Calculated properties

In experiments on MnPt (P4/mmm), a = 2.827, c = 3.669 Å (diffraction). When MnPt (P4/mmm) is calculated with SCAN, the unit-cell parameter a is 2.793 angstrom and the lattice parameter c is 3.663 angstrom.

When rock-salt thulium monotelluride (Fm-3m, no. 225) (4f electrons in the valence) is calculated with PBE+U, the spin magnetic moment μ_S on the thulium atom is 1.01 μ_B.

In the lab, Bi2Mo2O9 (P21/c) shows a band gap of 3.1 eV. When Bi2Mo2O9 (P21/c) is calculated with rVV10, the computed band-gap energy is 2.59 eV.

Experiment gives CaMoO4 (I41/a) a refractive index of 1.974 (powellite, tetragonal, at 589 nm) and a size of the birefringence of 0.011 (powellite, at 589 nm). When scheelite-type calcium molybdate is calculated with revPBE+D3 (remark: of the electrons alone, at long wavelengths), the refractive index is 1.98 and the birefringence is 0.00444.

In the lab, RhGa (Pm-3m) shows a volume of 13.55 Å³/atom (diffraction). We ran GGA-PBEsol on B2 RhGa and found that its atomic volume is 13.4 Å³/atom.

We ran r2SCAN+D3 on cubic double perovskite barium yttrium tantalate and found that its atomic volume is 15.0 Å³/atom.

Measurements on HfRu (Pm-3m) find a volume of 16.77 Å³/atom (diffraction). When B2 HfRu (Pm-3m, no. 221) is calculated with vdW-DF3-opt2, the atomic volume is 16.7 Å³/atom.

Measurements on Nd3Ni13B2 (P6/mmm) find a = 5.005, c = 10.904 Å (hexagonal, X-ray diffraction). We ran r2SCANh on Nd3Ni13B2 (P6/mmm) and found that its unit-cell parameter a is 5.018 angstrom and its lattice parameter c is 10.780 angstrom.